First-principles data

At the GFN1-xTB (tight binding) level, Ge9Si in Imm2 (remark: doubtful: the gap is so narrow that the bands may be crossed or inverted) shows a calculated band-gap energy of 0.1 eV.

At the PBE level, KScHf₂O₆ in No. 121 (remark: doubtful: it includes the strain energy of another functional's geometry) shows an E_f of -3.2 eV per atom.

At the WC level, lithium zinc phosphide (LiZnP) in No. 216 (uniaxial [110] strain of +0.75%) shows a harmonic average of the effective mass of holes over crystal directions of 0.217 mₑ.

At the revPBE level, FeCoB₂ in No. 31 (under biaxial strain of -1% in the (010) plane) shows a DOS near EF (about ±0.2 eV) of 0.562 states/eV per atom, a spin polarisation in the vicinity of the Fermi level of -64.12 %, a largest local magnetic moment (spin contribution) of 1.300 μ_B, a strain energy of 1.994 meV per atom and an average in-plane normal stress (+ tensile, − compressive) of -4.206 GPa.

At the r²SCAN level, PbCdSe₂ in No. 160 (remark: doubtful: it includes the strain energy of another functional's geometry) shows an E_f of -0.6 eV per atom.

According to MEAM (force field), 2H-SiC in P63mc (-1% biaxial strain in the (11-20) plane) (remark: without LO-TO splitting) has a highest phonon wavenumber at q = 0 (without LO–TO splitting) of 1269 1/cm. When unstrained SiC (3-layer polytype, F-43m) is measured, the highest zone-centre phonon is 795 cm⁻¹ (Raman).

At the CHGNet 0.3.0 (machine-learned potential) level, lanthanum dititanate pyrochlore (uniaxial [110] strain of +1%) shows a cell volume per atom of 13 Å³/atom. In experiments on unstrained La2Ti2O7 (P21), the volume is 12.65 Å³/atom (diffraction).

According to HSE06, ordered Ga₀.₅Al₀.₅As in No. 21 has a calculated smallest direct gap of 1.746 eV.

According to LDA, In2GeSiO7 in Cm (remark: doubtful) has a harmonic average of the effective mass of holes over crystal directions of 2.529 mₑ.

At the rSCAN level, Ta2NbSi6 in C222 shows a DOS near EF (about ±0.2 eV) of 0.312 states/eV per atom.

At the GW (G₀W₀@PBE) level, GaAl₂P₃ in No. 156 (cell parameters taken from GaAl₂As₃) shows a calculated band-gap energy of 2.2 eV.

According to PBE, MoRu₂Co in No. 123 has a C13 of 223.2 GPa, a C33 of 413.7 GPa, a C44 of 203.2 GPa, an isotropic Poisson ratio (VRH) of 0.268, an aggregate compressional wave velocity VP of 6.675 km s⁻¹ and a S-wave velocity of the polycrystalline material of 3.761 km s⁻¹.

At the PET-OMAD-S (machine-learned potential) level, CsGeClI₂ in No. 47 shows a Voigt–Reuss–Hill shear modulus of 10.47 GPa, a Hill-averaged Young's modulus of 26.90 GPa, an isotropic Poisson ratio (VRH) of 0.284, an aggregate compressional wave velocity VP of 2.758 km s⁻¹, a S-wave velocity of the polycrystalline material of 1.515 km s⁻¹ and a Debye temperature ΘD from the average sound velocity of 152.3 K.

According to PET-OMat-S (machine-learned potential), tantalum(V) oxide (Ta₂O₅) in No. 55 (under +1.12% shear between [010] and [100]) has a strain energy of 0.167 meV per atom and a σ_shear of 0.244 GPa.

According to r²SCAN, a sheet of YLuCl6 (+0.75% biaxial strain in its plane) has a calculated band-gap energy of 5.7 eV.

At the MACE-MPA-0 (machine-learned potential) level, Fe2MnPd3Ni2 in Pmmm (remark: not the ground state; without LO-TO splitting) shows a highest phonon wavenumber at q = 0 (without LO–TO splitting) of 232 1/cm.

At the non-SCC DFTB (tight binding) level, silicon dioxide (SiO₂) in No. 82 (under biaxial strain of -1.5% in the (110) plane) (remark: doubtful) shows a strain energy of 1.376 meV per atom and an average in-plane normal stress (+ tensile, − compressive) of -0.949 GPa.

At the SevenNet-l3i5 (machine-learned potential) level, HfRe₂ in No. 194 (ε_biax = +1.5% in the (0001) plane, all other strains zero) shows a strain energy of 13.11 meV per atom and an average in-plane normal stress (+ tensile, − compressive) of 7.749 GPa.

According to r²SCAN, BaSrBiCl in No. 123 (remark: without LO-TO splitting) has a highest phonon wavenumber at q = 0 (without LO–TO splitting) of 119 1/cm.

According to PBE+D3(BJ), NaGaSSe in No. 156 has a DOS near EF (about ±0.2 eV) of 0.586 states/eV per atom.

According to PBE+D3(BJ), Mo₂S₂SeTe in No. 156 (under biaxial strain of +1.5% in the (0001) plane) has a calculated smallest direct gap of 1.100 eV.

At the PBE level, tetrairon mononitride (Fe₄N) in No. 221 shows a DOS near EF (about ±0.2 eV) of 1.055 states/eV per atom, a spin polarisation in the vicinity of the Fermi level of -42.94 % and a largest local magnetic moment (spin contribution) of 2.918 μ_B. Experiment gives Fe4N (Pm-3m) an ordered moment of 2 μB (for Fe, face-centre site next to N, approximate).

At the HSE06@PBE level, ordered Cd₀.₅Zn₀.₅Se in No. 156 (under +4.5% shear between [1-100] and [0001]) shows a calculated band-gap energy of 1.6 eV. Experiment gives unstrained Cd0.5Zn0.5Se (alloy, F-43m) a band gap of 2.1 eV (experimental value quoted from Adachi's 2009 compilation).

According to PBE, HgMnS₂ in No. 8 (under biaxial strain of -1.6% in the (001) plane) has a unit-cell edge length a of 6.858 angstrom, a lattice parameter b of 4.026 angstrom, a cell length c of 6.792 angstrom, a ρ_calc of 5.662 g/cc, a nearest-neighbor distance averaged over all atoms of 2.420 angstrom and a minimum first-shell coordination distance d_min of S of 2.369 angstrom.